Q: What does PET-MAD-S 1.6 (machine-learned potential) give for C₃GeSi₄ [P4̄3m] (-3% biaxial strain in the (001) plane)?
A: The volume is 12.0 Å³/atom.

Task: estimate the DFT (PBE) result for HfOSe [F4̄3m] (remark: without LO-TO splitting).
Answer: highest Γ-point phonon frequency 249 cm⁻¹

Task: estimate the DFT-LDA result for TaSi3C2Ge2 [P3m1].
Answer: ΔEf 0.15 eV per atom

Q: What does DFT-LDA give for GeO₂Pb [Cm] (on the lattice of SnGeO2) (remark: doubtful)?
A: The directional harmonic mean hole mass ⟨1/mh*⟩⁻¹ is 1.556 mₑ.

Q: What does DFT (PBEsol) give for GeO₄Zr [P2₁/c]?
A: The calculated band gap is 2.33 eV.

Q: What does PET-MAD-S 1.6+D3(BJ) (machine-learned potential) give for gamma-InSe [R3m] (+2.25% uniaxial strain along [11-20], other dimensions held)?
A: The lowest optical-branch frequency at the BZ center (negative for an imaginary mode) is 36.02 cm⁻¹.

Task: estimate the DFT-LDA result for Ga₂In₂SSe₃ [P3m1].
Answer: volume 24.9 Å³/atom

Q: What does SCAN give for cubic SrTiO3 [Pm-3m] (+1.5% uniaxial strain along [111]) (remark: doubtful: it includes the strain energy of another functional's geometry)?
A: The total energy per atom referenced to zero strain is -2.304 meV per atom.

Task: estimate the PET-OMat-S (machine-learned potential) result for B₂FeNi [Amm2] (-1.5% uniaxial strain along [100]).
Answer: total energy per atom referenced to zero strain 1.533 meV per atom and uniaxial stress σ (positive in tension) -4.090 GPa

Q: What does PBE0@PBE give for HfO₈Sn₃ [C222] (-2.25% biaxial strain in the (001) plane)?
A: The calculated band gap is 5.07 eV.

Q: What does DFT-LDA give for lepidocrocite (HFeO2) [Cmcm] (at 10 GPa) (remark: not the ground state)?
A: The net magnetic moment μ is 1.06 μ_B/atom.

Task: estimate the PBE+D3(BJ) result for AsPTe₃ [C2/m].
Answer: isotropic shear modulus μ (Hill approximation) 26.62 GPa, Young's modulus (Voigt–Reuss–Hill average) 63.91 GPa and Poisson's ratio (Hill) 0.200

Task: estimate the SevenNet-l3i5 (machine-learned potential) result for B₆CoFe₂Ni₃ [Amm2].
Answer: ΔEf -0.29 eV per atom

Q: What does DFT (PBEsol) give for O₆PbSrTi₂ [P4/mmm]?
A: The ρ is 6.763 g/cm^3, the mean nearest-neighbor separation is 2.115 Å, the a-axis lattice constant is 5.527 Å, the lattice parameter c is 3.911 Å and the mean distance d_avg of the 12 nearest atoms from the Pb site is 2.775 Å.

Task: estimate the DFT (PBEsol) result for Ag₂O₃Si [Cmcm].
Answer: ΔEf -1.42 eV per atom

Q: What does optB88-vdW give for CsCu₂Hf₂N₄Rb [I4̄2m] (+1.5% biaxial strain in the (001) plane)?
A: The volume is 19.6 Å³/atom.

Q: What does PBE+D3(BJ) give for MgO₃Sn₂ [P2₁/m] (+2.4% uniaxial strain along [010], other dimensions held)?
A: The total energy per atom referenced to zero strain is 2.570 meV per atom and the uniaxial stress σ (positive in tension) is 2.296 GPa.

Q: What does MACE-MPA-0+D3(BJ) (machine-learned potential) give for ZrSiS [P4/nmm] (+1.2% biaxial strain in the (001) plane)?
A: The lowest optical-branch frequency at the BZ center (negative for an imaginary mode) is 143.3 cm⁻¹.

Task: estimate the vdW-DF-cx result for Li₈O₆Pb [R3̄] (at 2.5 GPa).
Answer: calculated smallest direct gap 2.760 eV

Q: What does mBJ give for cubic perovskite MgO₃Ti (remark: doubtful)?
A: The conduction-band effective mass is 0.75 mₑ.

Task: estimate the DFT-LDA result for kesterite-type Cu₂GeTe₄Zn (+0.8% biaxial strain in the (001) plane).
Answer: total energy per atom referenced to zero strain 0.757 meV per atom and average in-plane normal stress (+ tensile, − compressive) 0.584 GPa

Q: What does DFT (r2SCAN) give for CuInO [Cmme] (remark: doubtful: it includes the strain energy of another functional's geometry)?
A: The ΔEf is -0.55 eV per atom.

Task: estimate the DFT (r2SCAN) result for zinc-blende CdSe [F-43m].
Answer: K0 52 GPa
In the lab, CdSe (wurtzite, P63mc) shows a bulk modulus of 53.7 GPa.

Q: What does LAK give for O₄RuV [P2₁/c] (on the lattice of RuNbO4)?
A: The net magnetic moment μ is 0.50 μ_B/atom.

Q: What does DFT (PBE) give for NiO₆Sr₂Te [I4/m] (+0.5% uniaxial strain along [001]) (remark: not the ground state)?
A: The calculated band gap is 0.44 eV.
In the lab, unstrained NiO6Sr2Te (C2/m) shows a band gap of 3.71 eV (powder, 298 K, diffuse reflectance).

Q: What does DFT (r2SCAN) give for NiSe [P4₂/mmc] (+1.5% uniaxial strain along [001])?
A: The a-axis lattice constant is 3.468 Å, the lattice parameter c is 6.160 Å, the ρ is 6.173 g/cm^3, the mean nearest-neighbor separation is 2.319 Å, the distance from nickel to the closest atom in its first coordination shell is 2.319 Å and the longest Ni bond length in the first coordination shell is 2.319 Å.
Experiment gives unstrained NiSe (mäkinenite (γ), R3m) a density of 7.22 g/cm³ (calculated from X-ray cell).

Q: What does DFT (PBE) give for InN₄ScY₂ [R3m] (+0.5% biaxial strain in the (11-20) plane)?
A: The directional harmonic mean hole mass ⟨1/mh*⟩⁻¹ is 0.441 mₑ, the total energy per atom referenced to zero strain is 0.669 meV per atom and the average in-plane normal stress (+ tensile, − compressive) is 1.730 GPa.

Q: What does PET-MAD-S 1.6 (machine-learned potential) give for Sc2InN3 [P-3m1] (+2.4% biaxial strain in the (0001) plane)?
A: The volume is 12.1 Å³/atom.

Task: estimate the r2SCAN+rVV10 result for Re₄SSe₅Te₂ [Pm].
Answer: calculated band gap 0.00 eV

Task: estimate the DFT (PBE) result for C₂NbTa [P6̄m2] (+2.4% biaxial strain in the (10-10) plane).
Answer: volume 11.9 Å³/atom

Q: What does DFT (PBEsol) give for BaLaLi₁₀ [Pmmm] (on the lattice of BaLaAg10)?
A: The mean nearest-neighbor separation is 2.765 Å and the mean radius of the first coordination shell around the lithium site is 2.999 Å.

Q: What does GW (G0W0@PBEsol) give for GaInO₆Sc₂ [P3̄m1] (+1.5% uniaxial strain along [0001])?
A: The calculated band gap is 3.23 eV.